Formula	Space group	System	Theory	Remark	Result	observed
GaN	-	+1% [0001] uniaxial strain	GW (G0W0@PBE)	-	calculated E_gap 3.02 eV	unstrained GaN (hexagonal, P63mc): band gap = 3.45 eV
ordered Si0.5Ge0.125Sn0.375	Cmm2	-	GFN1-xTB (tight binding)	without LO-TO splitting	top zone-centre optical mode 461 1/cm	-
rutile SnO2	P42/mnm	-1.5% uniaxial strain along [001]	SevenNet-0 (machine-learned potential)	without LO-TO splitting	top zone-centre optical mode 703 1/cm	unstrained SnO2 (rutile, P42/mnm): highest zone-centre phonon = 776 cm⁻¹ (single crystal, B2g, Raman)
Ge2PBr	-	nanosheet, isotropic in-plane strain of +2%	PBE+D2	-	ionization energy 5.45 eV	-
AlCl3	C2/m	at 2 GPa	GW (G0W0@PBE)	-	calculated minimum direct energy gap 7.689 eV	-
Sr2ZnS3	Pnma	-	DFT (PBE)	-	first-shell S bond distance (max.) 2.422 Å	-
LuLaSn6	P4/mmm	-	DFT (PBE)	-	formation enthalpy -0.46 eV/atom	-
wurtzite ZnS	P63mc	-1.5% biaxial strain in the (0001) plane	PW91	-	calculated E_gap 2.05 eV	unstrained ZnS (2H, P63mc): band gap = 3.91 eV (2 K, gap at Gamma)
CrW3C2N2	Fmm2	ε_biax = +1.2% in the (001) plane	DFT (PBEsol)	-	density of states within about 0.2 eV of the Fermi energy 0.391 states/eV per atom; elastic strain energy 7.814 meV per atom; average in-plane stress (tensile positive) 10.59 GPa	-
NbSSe	-	nanosheet, uniaxial strain of +0.75% in the sheet plane, transverse to the shortest primitive vector	DFT (PBE)	doubtful	electron work function 5.63 eV	-
GeSi2O6	C2	-1.6% uniaxial strain along [001]	PW91	-	hole conductivity effective mass (directional harmonic mean) 3.056 m₀; elastic strain energy 1.048 meV per atom; uniaxial stress (+ tensile, − compressive) -1.544 GPa	-
beta-Ag2Te	-	ε_biax = +1.5% in the (001) plane	r2SCAN meta-GGA	-	first-shell Te bond distance (max.) 3.239 Å; lattice strain Δd/d_0 of the (001) planes -1.553 %	-
InGaAlSb3	P3m1	-	PET-MAD-S 1.6 (machine-learned potential)	-	compression modulus 46 GPa	-
CuPt-ordered InGaAs2	R3m	-1.2% biaxial strain in the (0001) plane	DFT (PBEsol)	-	elastic strain energy 3.116 meV per atom; average in-plane stress (tensile positive) -1.604 GPa	-
SnGe6Pb	Pm	-	DFT (PBE)	doubtful	density of states within about 0.2 eV of the Fermi energy 0.098 states/eV per atom	-
Ag3Ni3Sn2	Pm	-	PET-OMat-S (machine-learned potential)	without LO-TO splitting	top zone-centre optical mode 217 1/cm	-
ScBa2TaO6	Amm2	-	MACE-MPA-0 (machine-learned potential)	-	cell volume per atom 14.6 Å³/atom	-
Sb	Fm-3m	-	r2SCAN meta-GGA	-	cell volume per atom 27.2 Å³/atom	volume = 24.49 Å³/atom (diffraction)
KLuS2	R-3m	-	DFT (PBE)	-	Hill shear modulus 30.11 GPa; E_VRH 74.18 GPa; elastic tensor component C11 96.51 GPa; elastic tensor component C12 25.00 GPa; elastic tensor component C13 23.54 GPa	-
Na2Sb2O3S3	R3	-	DFT (PBE)	-	formation enthalpy -0.79 eV/atom	-
Mg2AlNbO6	R3	R3 order with 23% unlike pairs	DFT (PBE)	-	theoretical density 4.201 g/cm^3; mean NN distance 1.941 Å; lattice parameter a 5.101 Å; lattice parameter c 27.84 Å	-
Ga2AlSbAs2	Cm	-	vdW-DF-cx	-	hole conductivity effective mass (directional harmonic mean) 0.082 m₀	-
Sn5Ge4Si	R3m	-	SevenNet-l3i5 (machine-learned potential)	-	elastic tensor component C44 15.05 GPa	-
TiTaCoAl	Pmmm	-	DFT (PBE)	-	theoretical density 8.792 g/cm^3; mean NN distance 2.689 Å; lattice parameter a 3.601 Å; unit-cell parameter b 3.995 Å; lattice parameter c 4.131 Å; average of the 14 shortest interatomic distances from the Ta site 2.887 Å	-
Ba2TiRuO6	Pmm2	-	DFT (PBE)	-	magnetization M 0.00 Bohr magnetons per atom	-
rutile GeO2	-	input structure in space group 58, Pnnm	GW (G0W0@PBEsol)	-	calculated E_gap 3.09 eV	band gap = 4.68 eV (rutile)
TiW	Cmmm	ε_biax = +1.6% in the (010) plane	WC	-	density of states within about 0.2 eV of the Fermi energy 1.459 states/eV per atom; mean carrier speed at the Fermi energy 3.843 10⁵ m/s	-
PdAuSb	P4/nmm	-	DFT (PBEsol)	-	calculated E_gap 0.00 eV	-
Nb2GeC	P3m1	-	SevenNet-l3i5 (machine-learned potential)	-	elastic tensor component C44 12.60 GPa; Poisson's ratio (Hill) 0.399; speed of sound (longitudinal, polycrystalline) 4.748 km/s; speed of sound (shear waves, polycrystal) 1.946 km/s; Debye characteristic temperature from elastic data 254.3 K	-
HfZr2CN2	P3m1	-	DFT (PBE)	-	cell volume per atom 12.3 Å³/atom	-
CdCl2-type NiCl2	-	-	DFT (PBE)	-	magnetization M 0.67 Bohr magnetons per atom	-
α-Zr	-	ε_biax = -3.6% in the (0001) plane	DFT (PBEsol)	-	cell volume per atom 21.7 Å³/atom	unstrained Zr (P63/mmc): volume = 23.28 Å³/atom (diffraction)